## BeTiIrAl (F-43m)
HSE06 results
calculated band gap: 1.27 eV

## carbon dioxide (CO<sub>2</sub>) (P4<sub>2</sub>/mnm), external pressure of 1.5 GPa
PBEsol+D3(BJ) results
volume: 12.3 Å³ per atom
measured: CO2 (Pa-3) at ambient pressure: volume 14.82 Å³/atom (150 K, diffraction)

## ZrNbSe<sub>3</sub>Te (Pm), biaxially strained by -1.5% in the (001) plane
HSE12s results
density of states within about 0.4 eV of the Fermi level: 0.400 states/eV per atom

## Cd<sub>2</sub>OSe (P4/nmm)
HSE06 results
calculated band gap: 0.51 eV

## BaPd2S4 (P21/m)
HSE06 results
lattice constant a: 6.703 Å
lattice constant b: 6.821 Å
lattice constant c: 7.278 Å
density: 5.060 g/cm³
mean distance to the nearest neighbour: 2.370 Å
β of the conventional cell: 109.3 °

## Mg<sub>2</sub>BiSbO<sub>6</sub> (R-3)
HSE06 results
onset of strong absorption (10 per μm): 4.398 eV
reflectance at 589 nm: 11.24 %
refractive index at 589 nm: 2.009
extinction coefficient at 589 nm: 0.000
refractive index at 193 nm: 2.423
extinction coefficient at 193 nm: 0.972

## SrBi<sub>2</sub>HfO<sub>6</sub> (R3)
LDA results
calculated band gap: 3.08 eV

## TiNbSb (I4mm)
WC results
density of states within about 0.2 eV of the Fermi level: 0.640 states/eV per atom
mean Fermi velocity: 3.597 10⁵ m/s